Calculations on tetragonal Al7Ba2Mg in P-4m2 with DFT (LDA) yield a cell volume per atom of 23 Å³ per atom.
Calculations on GeSi2C3 in Cm with GFN1-xTB (tight binding) yield a cell volume per atom of 12 Å³ per atom.
Calculations on monoclinic HRbS in P21/m with SevenNet-l3i5 (machine-learned potential) yield a cell volume per atom of 28 Å³ per atom.
Calculations on HfZrGe2O8 in I-4m2 (+0.8% biaxial strain in the (100) plane) with PET-MAD-S 1.6 (machine-learned potential) yield a cell volume per atom of 12 Å³ per atom.
With PET-OMat-S (machine-learned potential), we obtain for tetragonal ordered In0.6Al0.4As in I-4m2 a cell volume per atom of 27 Å³ per atom.
With DFT-r2SCAN, we obtain for cubic AlCa3O in Pm-3m a cell volume per atom of 22 Å³ per atom.
Calculations on rhombohedral ordered Mg0.2Cd0.4Hg0.4Te in R3m (+1% biaxial strain in the (0001) plane) with PET-OMat-S+D3(BJ) (machine-learned potential) yield a cell volume per atom of 35 Å³ per atom.
Calculations on tetragonal CaO2SSn in P4mm with MACE-MPA-0 (machine-learned potential) yield a cell volume per atom of 17 Å³ per atom.
With PET-MAD-S 1.6 (machine-learned potential), we obtain for wurtzite GaN in P63mc a cell volume per atom of 11 Å³ per atom. When it is measured, the volume is 11.52 Å³/atom (diffraction).
With DFT-r2SCAN, we obtain for monoclinic AlGaInN3 in Cm (+0.8% biaxial strain in the (010) plane) a cell volume per atom of 12 Å³ per atom.
With DFT-r2SCAN, we obtain for monoclinic In2N5Sc2Y in Cm a cell volume per atom of 13 Å³ per atom.
With DFT-PBEsol, we obtain for NTi a cell volume per atom of 9 Å³ per atom. When NTi (Fm-3m) is measured, the volume is 9.49 Å³/atom (diffraction).
Calculations on orthorhombic NTi6 in Cmmm with MS-PBEl yield a cell volume per atom of 15 Å³ per atom.
Calculations on trigonal As2B5InP4 in P3m1 with PET-OMat-S (machine-learned potential) yield a cell volume per atom of 15 Å³ per atom.
Calculations on orthorhombic Ba2Bi3 in Immm (+1% biaxial strain in the (001) plane) with DFT-PBEsol yield a cell volume per atom of 38 Å³ per atom. In the lab, unstrained Ba2Bi3 (Immm) shows a volume of 38.43 Å³/atom (293 K, diffraction).
With HISS, we obtain for tetragonal ordered Mg0.25Cd0.5Hg0.25Te in P-42m a cell volume per atom of 34 Å³ per atom.
Calculations on Ti2Si in P63/mmc with DFT-HSE06 yield a cell volume per atom of 15 Å³ per atom.
With DFT-r2SCAN, we obtain for tetragonal Ba2F6Mg in I4/mmm (+0.75% biaxial strain in the (001) plane) a cell volume per atom of 15 Å³ per atom.
With r2SCAN+SOC, we obtain for tetragonal RuSn2 in I4/mcm (+2% biaxial strain in the (110) plane) a cell volume per atom of 20 Å³ per atom. When unstrained RuSn2 (I4/mcm) is measured, the volume is 19.37 Å³/atom (diffraction).
With DFT-PBEsol, we obtain for NaCaAt3 in P63/mmc a cell volume per atom of 46 Å³ per atom.
Calculations on tetragonal HfIn8Ta3 in I4/mmm with DFT-r2SCAN yield a cell volume per atom of 22 Å³ per atom.
Calculations on orthorhombic Au7Cu in Fmmm with DFT-PBEsol yield a cell volume per atom of 16 Å³ per atom.
Calculations on elpasolite Br6Cs2InNa with MACE-MPA-0 (machine-learned potential) yield a cell volume per atom of 37 Å³ per atom.
Calculations on tetragonal FeNi3Zr8 in P422 with DFT-HSE06 yield a cell volume per atom of 18 Å³ per atom.